Formula	Symmetry	System	experimental value	Theory	Remark	Result
ordered Ga0.375Al0.625N	Cm, #8	-	-	DFT-r2SCAN	-	theoretical minimum direct band gap 3.914 eV
tetragonal WSi2	I4/mmm, #139	(001) biaxial strain, ε = -0.5%	-	PET-OMat-S (machine-learned potential)	-	wavenumber of the lowest-lying optical phonon at the Brillouin zone centre (negative if imaginary) 260.5 1/cm
Li6S2ClI	P4/mmm	-	-	DFT-PBE	-	hole eff. mass (directional harmonic avg.) 0.937 m0
GeSiCSn	Pmm2, #25	external pressure of 4 GPa	-	DFT-r2SCAN	-	lattice parameter along the a axis 3.214 Å; unit-cell edge length b 3.915 Å; unit cell dimension c 5.498 Å; density 5.554 g/cc; mean nearest-neighbor separation 2.094 Å; shortest center-to-vertex distance in the C coordination polyhedron 1.889 Å
NaGaZr2O6	P4/mmm	-	-	DFT-PBE	-	DOS near E_F (about ±0.2 eV) 0.491 states/eV per atom
Mg2ZnS3	P-3m1, #164	-	-	B3LYP	-	theoretical minimum direct band gap 3.629 eV
Au3Mg2	P-3m1, #164	-	-	DFT-PBEsol	-	formation energy -0.4 eV/atom
La2Ag3Au3Al4	Amm2	-	-	DFT-PBE	-	DOS near E_F (about ±0.4 eV) 0.439 states/eV per atom
CdSiNCl	P3m1	-	-	DFT (LDA)	-	formation energy -0.2 eV/atom
cubic SrTiO3	Pm-3m, #221	-	band gap = 3.25 eV (perovskite, indirect)	r2SCANh	-	theoretical E_g 2.9 eV
Sr3CuFe2O6	P4/mmm, #123	-	-	DFT-PBEsol	-	magnetic moment 0.6 μB/atom
Li8PbO6	R-3, #148	-	volume = 9.24 Å³/atom (diffraction)	DFT-PBEsol	-	volume per atom 9 Å^3/atom
Sn2Re2SeTe7	P3m1, #156	-	-	PET-OMat-S (machine-learned potential)	doubtful: it includes the strain energy of another functional's geometry	formation energy 0.1 eV/atom
CoCu2	Fm-3m, #225	-	-	DFT-PBEsol	without LO-TO splitting	highest Γ-point phonon frequency 260 1/cm
ordered Sn0.1Si0.4Ge0.5	I-4m2, #119	-	-	SCAN	-	theoretical minimum direct band gap 0.418 eV
TiPtS4	P2/m, #10	-	-	GW (G0W0 from PBEsol)	-	theoretical minimum direct band gap 1.349 eV